First-principles data

* cubic Ag3VTe4 (P-43m): PET-OMAD-S (machine-learned potential) Hill shear modulus 4.26 GPa, Hill Young's modulus EH 11.60 GPa, elastic stiffness c11 25.62 GPa, elastic stiffness c12 8.19 GPa, elastic stiffness c44 2.52 GPa, Voigt-Reuss-Hill Poisson ratio ν_VRH 0.362
* monoclinic Li5CuO4 (C2/m), (100) in-plane biaxial strain of -1.5%: DFT (r2SCAN) (remark: without LO-TO splitting) highest phonon wavenumber at q = 0 (without LO–TO splitting) 665 cm-1
* rhombohedral Au2In2SnSb (R3m): DFT (LDA) electronic density of states near the Fermi level (within about 0.2 eV) 0.355 states/eV per atom
* Sc3Si (P63/mmc): r²SCAN+rVV10 E_form -0.43 eV per atom
* orthorhombic ordered BaZn2AlSi0.5Ge0.5 (Amm2): PET-MAD-S 1.6 (machine-learned potential) (remark: without LO-TO splitting) highest phonon wavenumber at q = 0 (without LO–TO splitting) 329 cm-1
* Sc2CoAg (P4/mmm), at 1.5 GPa: DFT (r2SCAN) electronic density of states near the Fermi level (within about 0.2 eV) 0.582 states/eV per atom, average Fermi velocity 4.819 10⁵ m/s, near-EF spin polarization 20.26 %, largest single-site spin moment (m_max) 1.349 μ_B
* cubic Zn2PbO4 (Fd-3m), in the unit cell of Ni2PbO4: PBEsol+SOC calculated band gap Eg 0.00 eV
* In2O3 (P63/mmc), at 2 GPa: DFT (PBEsol) average volume per atom 13.3 A^3/atom [observed: In2O3 (R-3c) at ambient pressure: volume 12.61 Å³/atom (diffraction)]